Formula  Space group  Case  Method  Remark  Volume [Å³ per atom]  experiment
Bi₂FeO₆Ru  R3  -  DFT (PBEsol)  -  12  -
HgTe₂Zn  R3m  -  DFT (PBEsol)  -  31  -
Mg₃O₄Zn  C2/m  (001) biaxial strain, ε = +1.5%  DFT (PBE)  -  10  -
CoTa2O6  C2/m  -0.8% biaxial strain in the (001) plane  DFT (PBEsol)  -  12  unstrained CoTa2O6 (P42/mnm): volume = 11.43 Å³/atom (diffraction)
ScInN2  P-1  -  DFT (PBE)  -  12  -
Li2TiMoO6  Pmm2  -  DFT (PBE)  -  13  -
HgMgSe₂  R3m  (101̄0) biaxial strain, ε = -2%  DFT-LDA  -  26  -
cubic HfO2  Fm-3m  at 3 GPa  DFT (PBE)  -  11  HfO2 (Fm-3m) at ambient pressure: volume = 11.15 Å³/atom (diffraction)
N₄NbTi₃  P4/mmm  ε_[110] = +2.4%, uniaxial  SevenNet-l3i5 (machine-learned potential)  -  10  -
NaO₆Os₂  Fd3̄m  -  DFT (PBEsol)  -  14  -
BiVO4  P-4m2  at 10 GPa  WC  doubtful: it relaxed to a cell whose proportions differ from the given one's by over 8%  11  BiVO4 (Pbcn) at ambient pressure: volume = 13.46 Å³/atom (diffraction)
Ga₂NP  R3m  at p = 9 GPa  BLYP  -  16  -
alpha-germanium telluride  -  -  DFT (PBEsol)  -  26  GeTe (Fm-3m): volume = 27.27 Å³/atom (diffraction)
Pb₂S₃Zn  I4/mmm  -  DFT (PBE)  -  25  -
Ga₂SSe  R3m  at p = 3 GPa  PBE+D3(BJ)  -  21  -
GeO₈SiSn₂  Pmmm  -  AM05  -  11  -
δ-WN  P-6m2  -1.5% uniaxial strain along [11-20]  DFT (PBE)  -  10  unstrained WN (P-6m2): volume = 10.23 Å³/atom (diffraction)
AlAsBN  P6̄m2  -  DFT-LDA  -  15  -
CoNi₂O₆W  R3  at p = 6 GPa  DFT (PBE)  -  10  -
BrFRb₂  P4/mbm  at p = 4 GPa  DFT (PBE)  -  27  -
GeO₃Sn₂  P2₁/m  -  DFT (PBE)  -  18  -
chalcopyrite silver aluminum telluride  -  (001) biaxial strain, ε = +2.25%  PBE+D3(BJ)  -  31  unstrained AgAlTe2 (I-42d): volume = 29.31 Å³/atom (diffraction)
4H-zinc sulphide  P6₃mc  initialized in form 1 of P63mc  r²SCAN+D3(BJ)  -  19  volume = 19.81 Å³/atom (4-layer polytype, diffraction)
GeMoSi₃Ti₃  Pm  (001) biaxial strain, ε = +1%  DFT (PBEsol)  -  15  -